When rhombohedral ordered Ge$_{1.5}$Si$_{1.5}$N$_4$ (R3) ((0001) biaxial strain, ε = -1.5%) is calculated with GW (G₀W₀@r2SCAN), the computed smallest direct gap is 5.337 eV.
When stannite Cu$_2$HgGeS$_4$ is calculated with r2SCAN, the computed smallest direct gap is 0.308 eV. As measured, Cu2HgGeS4 (high-temperature orthorhombic, Pmn21) has a band gap of 1.6 eV.
When tetragonal Rb$_4$WO$_5$ (I4) (cell parameters taken from Cs$_4$WO$_5$) is calculated with DD-PBE0, the computed smallest direct gap is 5.363 eV.
When C7H8S (P21) (+1.2% biaxial strain in the (010) plane) is calculated with HSE06+D3(BJ), the computed smallest direct gap is 4.683 eV and the hole eff. mass (directional harmonic avg.) is 5.786 mₑ.
When C5H4N2O2 (P21/m) (at 1 GPa) is calculated with DD-r2SCANH, the computed smallest direct gap is 6.094 eV.
When orthorhombic CaZrO3 (Pnma) is calculated with B3PW91, the computed smallest direct gap is 5.963 eV.
We ran DSH on trigonal ZnTe (P-3m1) and found that its computed smallest direct gap is 1.983 eV. Experiment gives ZnTe (F-43m) a band gap of 2.26 eV.
When orthorhombic K$_2$Cu$_2$TiSe$_4$ (C222) is calculated with PBEsol, the computed smallest direct gap is 1.373 eV.
When CuAlTe2 (I-42d) (+3% biaxial strain in the (001) plane) is calculated with TM, the computed smallest direct gap is 1.256 eV. Measurements on unstrained CuAlTe2 (I-42d) find a band gap of 2.06 eV.
When CaPbAg4Ge2S8 (P222) is calculated with MN15, the computed smallest direct gap is 3.250 eV.
We ran DD-r2SCANH on C2H3P (Cmc21) (at 4.5 GPa) and found that its computed smallest direct gap is 4.554 eV.
When orthorhombic CO (Pnma) is calculated with LMBJ, the computed smallest direct gap is 8.841 eV.
When hexagonal BeSe (P6$_3$/mmc) (at 4 gigapascals) is calculated with HSE06, the computed smallest direct gap is 3.363 eV and the hole eff. mass (directional harmonic avg.) is 0.376 mₑ. As measured, BeSe (zincblende, F-43m) at ambient pressure has a smallest direct gap of 5.5 eV (direct gap at zone centre).
When naquite (FeSi) is calculated with PBE0, the computed smallest direct gap is 1.972 eV. When it is measured, the smallest direct gap is 0.07 eV (cubic FeSi (B20), single crystal, 7 K, spectroscopic ellipsometry).
When cubic Cs$_2$SiH$_6$ (Fm-3m) is calculated with r2SCAN, the computed smallest direct gap is 3.204 eV.
We ran DD-r2SCANH on monoclinic benzene (C$_6$H$_6$) (P2$_1$/c) (at 1 gigapascals) and found that its computed smallest direct gap is 6.881 eV.
When orthorhombic CO$_2$ (Pbcn) (at 4.5 gigapascals) is calculated with DD-r2SCANH, the computed smallest direct gap is 11.63 eV.
We ran r2SCAN0 on monoclinic SrTaF$_7$ (P2$_1$/m) and found that its computed smallest direct gap is 8.991 eV.
When CF4 (Cmc21) (at 1 GPa) is calculated with r2SCAN+rVV10, the computed smallest direct gap is 10.37 eV.
When orthorhombic V$_2$MoO$_8$ (Cmm2) is calculated with HSE06, the computed smallest direct gap is 2.557 eV, the hole eff. mass (directional harmonic avg.) is 1.814 mₑ and the median of the optical transition energies is 6.001 eV.
When trigonal Mg$_2$Al$_2$Se$_5$ (P-3m1) (at 1 gigapascals) is calculated with HSE06+D3, the computed smallest direct gap is 2.277 eV and the hole eff. mass (directional harmonic avg.) is 0.648 mₑ.
When layered hexagonal MgMoN$_2$ ((0001) in-plane biaxial strain of +3%, no out-of-plane cell relaxation) is calculated with PBE0@PBE, the computed smallest direct gap is 2.850 eV.
We ran SCAN+rVV10 on C9H10As2 (P21) and found that its computed smallest direct gap is 3.388 eV.
We ran r2SCAN on Cu4InGaAl2S8 (Amm2) (-1% uniaxial strain along [100]) and found that its computed smallest direct gap is 1.109 eV.